Simulation summary

PET-MAD-S 1.6 (machine-learned potential) predicts that MgGeSi2N4 [I-4] has a cell volume per atom of 11.2 Å³ per atom.
Stillinger-Weber (force field) predicts that wurtzite GaN [P63mc] (+2.4% biaxial strain in the (11-20) plane) has a cell volume per atom of 11.8 Å³ per atom. Measurements on unstrained GaN (P63mc) find a volume of 11.52 Å³/atom (diffraction).
r2SCAN predicts that Bi2RuAlO6 [I4/m, No. 87] (remark: doubtful: it includes the strain energy of another functional's geometry) has an enthalpy of formation of -1.62 eV atom⁻¹.
rigid-ion Morse (force field) predicts that Ca2SrTi3O9 [Amm2, No. 38] (-4.5% uniaxial deformation along [100]) (remark: doubtful) has a strain energy of 17.40 meV per atom and a σ (uniaxial, tension positive) of -11.19 GPa.
PBEsol predicts that Zn2C [Fm-3m, No. 225] has a softest optical mode frequency at q = 0 (negative if unstable) of 209.9 cm-1.
PBE+D3(BJ) predicts that TaNbMo2S8 [Imm2, No. 44] has a maximum first-shell Ta–neighbour separation r_max of 2.450 Å.
PET-OMAD-S (machine-learned potential) predicts that delta-MoN [P6_3mc, No. 186] (biaxially strained by -1% in the (0001) plane) has a cell volume per atom of 9.7 Å³ per atom. Measurements on unstrained MoN (P63mc) find a volume of 10.01 Å³/atom (diffraction).
r2SCAN predicts that GaAlAsSb [Cm, No. 8] has an electron effective mass of 0.10 mₑ.